- calcium bismuth manganese oxide (CaBi2MnO6) [R3, No. 146]: r2SCAN+U Ca-site Vzz 1.81 ×10²¹ V/m², calcium electric field gradient (EFG) asymmetry parameter 0.00, magnitude of the Ca quadrupole coupling constant 1.78 MHz, highest Ca NQR frequency 0.382 MHz, Mn-site Vzz 0.59 ×10²¹ V/m², manganese electric field gradient (EFG) asymmetry parameter 0.03
- iron mononitride [F-43m, No. 216]: r²SCAN pressure derivative of the band gap -24.0 meV/GPa, calculated hydrostatic deformation potential of the gap (dE_g/dlnV) 4.03 eV, calculated dE_g^dir/d ln V 3.10 eV, logarithmic volume derivative of the magnetic moment 0.62, hydrostatic bulk modulus 168 GPa [experiment: FeN (P63/mmc): bulk modulus 185 GPa (single crystal, single-crystal synchrotron XRD in a diamond anvil cell)]
- TlFeSbF6 [P1, No. 1]: r2SCAN+U shifted to the HSE06 gap photon energy at which the direct absorption coefficient reaches 1 μm⁻¹ 5.10 eV, calculated absorption edge offset above Eg 1.38 eV, photon energy at which the direct absorption coefficient reaches 10 μm⁻¹ 5.55 eV, direct-transition absorption coefficient α(589 nm) 0.00 per μm, ideal solar cell efficiency η (thickness L = 0.5 μm, direct absorption) 0.1 %
- zirconium nickel phosphide (Zr2Ni2P3) [C2/m, No. 12]: r²SCAN average net Bader charge per Zr atom 1.71 e, average net Bader charge per Ni atom 0.00 e, average net Bader charge per P atom -1.14 e
- RbUZrTe5 [Pmma]: r2SCAN+rVV10 net spin moment 0.00 μB/atom
- NiVO3 [P-1]: r2SCAN+U single-crystal elastic constant C24 -4.7 GPa, single-crystal elastic constant C25 5.6 GPa, single-crystal elastic constant C26 -1.6 GPa, single-crystal elastic constant C34 -10.2 GPa, single-crystal elastic constant C35 -2.6 GPa, single-crystal elastic constant C36 -3.2 GPa
- magnesium copper germanide (MgCuGe) [P4/nmm, No. 129]: r²SCAN CIE L* 64, a* coordinate in CIELAB color space 31, CIE b* -7, chroma C* 32
- Sr2P2S6·10H2O [P-1, No. 2]: r2SCAN+rVV10 modulus of rigidity 10.4 GPa, Young's modulus 27.7 GPa, Poisson coefficient 0.34, density 2.20 g/cm3, hydrostatic bulk modulus 27.4 GPa, A^U 1.4